Computed values

PBEsol run on Mn2FeNi2CoAl2 [P-4m2, #115] finished: lowest ω_opt(Γ) (< 0 if imaginary) = 138.6 cm-1
AM05 run on Nb2AsP [Cm], +1.5% uniaxial strain along [001] finished: N(E) within ~0.4 eV of E_F = 0.291 states/eV per atom
PET-OMAD-S+D3(BJ) (machine-learned potential) run on C16H4F6P2Se2 [P-1] (remark: doubtful: it relaxed to a cell whose proportions differ from the given one's by over 8%) finished: cell volume per atom = 12.2 Å3/atom
PBEsol run on MoTeSe [Pmn21, #31] finished: θ_D from the mean sound velocity = 381.9 K
TPSS run on Sr2Ti2Bi2OF2 [I4/mmm, #139] finished: N(E) within ~0.2 eV of E_F = 0.408 states/eV per atom
r²SCAN+D3(BJ) run on ReTiS4 [R3m] finished: N(E) within ~0.2 eV of E_F = 0.708 states/eV per atom
PBEsol run on 4H hexagonal silver, uniaxial strain ε = -2% along [11-20] finished: cell volume per atom = 16.5 Å3/atom [experiment: unstrained Ag (P63/mmc): volume 18.04 Å³/atom (diffraction)]
HSE06 run on Mo2S2SeTe, two-dimensional (2D) nanosheet, isotropic in-plane strain of +2.4% (remark: doubtful) finished: E_vac − E_VBM = 6.09 eV
MEAM (force field) run on Fe5Co2Ni [R3m, #160], biaxially strained by +1.2% in the (0001) plane finished: energy relative to the unstrained structure = 4.099 meV atom⁻¹, direction-averaged in-plane stress σ_ip (positive for tension) = 4.661 GPa
TPSS run on WO3 [P4/nmm] finished: calculated minimum direct band gap = 0.696 eV [experiment: WO3 (P21/c): smallest direct gap 3.5 eV (direct optical gap, photoelectrochemical)]
PBEsol run on BaLuTe2H [P4/mmm, #123] finished: B_0 = 45 GPa
PET-MAD-S 1.6 (machine-learned potential) run on YScGa2N4 [I-4m2, #119] finished: cell volume per atom = 11.5 Å3/atom